## L11 PtCu (R-3m)
WC results
average volume per atom: 13.5 Å³ per atom

## B2 IrAl
r2SCAN results
average volume per atom: 13.4 Å³ per atom

## YAuSn (P63mc)
r2SCAN results
average volume per atom: 23.5 Å³ per atom
measured: volume 22.87 Å³/atom (diffraction)

## w-BN (P63mc)
GFN1-xTB (tight binding) results
average volume per atom: 5.9 Å³ per atom
measured: BN (F-43m): volume 5.91 Å³/atom (diffraction)